formula	symmetry	case	theory	result	measured
KCuHgS2	P21/m	-	r2SCAN	ΔH_f -0.58 eV per atom	-
NiPtSi	Pnma	(112) slab, non-spin-polarized	r2SCAN	surface energy σ 1.66 J m⁻²	-
YGaBr	P-3m1	-	r²SCAN+rVV10	ΔH_f -1.43 eV per atom	-
BaAgAs	P-6m2	-	r2SCAN	average volume per atom 28.0 Å³ per atom	BaAgAs (P63/mmc): volume 27.32 Å³/atom (diffraction)
La2O2BrCl	P4mm	-	r2SCAN	ΔH_f -3.40 eV per atom	-
PbMgZrF8	C2/c	-	r2SCAN	self-trapping energy for holes 1.77 eV; self-trapped hole level depth 4.43 eV	-
delafossite copper scandium oxide	R-3m	-	r2SCAN	ΔH_f -2.59 eV per atom	-
elpasolite Rb2NaAlF6	Fm-3m	-	r2SCAN	ΔH_f -3.46 eV per atom	-
MgSnI4	P-3m1	(0001) slab, alternative slab cut	r²SCAN+rVV10	surface energy σ 0.11 J m⁻²	-
Ir/AlP(2 ML)/GaP(110)	-	-	our DFT code (r²SCAN)	Schottky barrier to the conduction band 1.45 eV	-
KNa2VO4	I-42m	-	r2SCAN	energy gain on self-trapping of an excess electron 0.75 eV; self-trapped electron level depth 1.83 eV	-
PrPt4B	P6/mmm	-	r2SCAN	average volume per atom 16.6 Å³ per atom	-
EuF3	P63/m	-	r2SCAN	ΔH_f -3.97 eV per atom	EuF3 (orthorhombic, Pnma): formation enthalpy -1584.1 kJ/mol (298.15 K)
Y3Si5/Si junction with Lu-first stacking and a doping level of 3 × 10²⁰/cm³	-	-	VASP (PBE)	Schottky barrier to the conduction band 0.00351 eV; Fermi level depth in the slab's bands 0.00 eV; log₁₀ ρ_c,p -8.40 Ω cm²	-
LaYSe2S	P21/m	-	r2SCAN	average volume per atom 26.9 Å³ per atom	-
ZnCo2O4	Fd-3m	(100) surface, no spin	r2SCAN	surface energy σ 3.20 J m⁻²	-
epsilon-Bi2O3	Pccn	-	r2SCAN	net magnetization 0.00 μ_B/atom	-
SbAsO4	P21/m	-	derived from our DFT code (HSE06), and from the study of self-trapping (r²SCAN+rVV10, with the carrier's self-interaction removed)	calculated band-gap energy reduced by the depth of the small hole polaron level 3.44 eV	-
A15 Mo3Sn	Pm-3n	(100) slab	r2SCAN	surface energy σ 2.09 J m⁻²	-
RhPd8B	P-31m	hydrogen at an interstitial site (H_i)	r2SCAN	binding energy (BE) of one additional H atom 0.12 eV; relaxation volume Ω_rel of an interstitial hydrogen atom 3.4 Å^3; change in total magnetization of the cell upon insertion of one H atom -0.92 μB	-
Al3InP4 with a thickness of 0.6 µm and a doping concentration of 1 × 10¹⁵ cm⁻³	-	-	golden-rule ionisation rates on PBE orbitals with energies matched to HSE06	electron-initiated impact ionisation threshold 3.80 eV	-
YScPd2	Fm-3m	-	r2SCAN	theoretical density 7.31 g/cm³; energy above the lowest-energy combination of other phases 46 meV atom⁻¹; atomization energy per atom 4.96 eV per atom; density of states at the Fermi energy 0.59 per eV per atom	-
BaPtF6	R-3	-	r2SCAN	theoretical density 6.52 g/cm³; energy above the lowest-energy combination of other phases -207 meV atom⁻¹; atomization energy per atom 4.30 eV per atom	-
Ca26TeS27	I4/mmm	-	r2SCAN	theoretical density 2.68 g/cm³; energy above the lowest-energy combination of other phases 40 meV atom⁻¹; atomization energy per atom 4.85 eV per atom	-
Th2GeSi3	Imm2	-	r²SCAN+rVV10	average volume per atom 20.9 Å³ per atom	-
BaPt2	Fd-3m	-	r2SCAN	average volume per atom 21.2 Å³ per atom	-
orthorhombic perovskite NaPaO3	-	-	r2SCAN	theoretical density 6.92 g/cm³; energy above the lowest-energy combination of other phases 9 meV atom⁻¹; atomization energy per atom 6.50 eV per atom	-
Li2ZnCl4	I-42m	-	a fit to the RPA's screening (on r²SCAN's bands)	screening wave vector 1.24 Å⁻¹	-
AcPd2Al	R-3m	(0001) slab	r2SCAN	surface energy σ 1.19 J m⁻²	-
delta′-niobium nitride	P63/mmc	-	PBE	ΔH_f -1.11 eV per atom	NbN (phase not stated): formation enthalpy -56.2 kcal/mol (298 K)
LiBaPt	Pnma	(001) slab	r2SCAN	electron work function 2.16 eV	-
Cs6PdS2	P-31m	-	r²SCAN+rVV10	net magnetization 0.00 μ_B/atom	-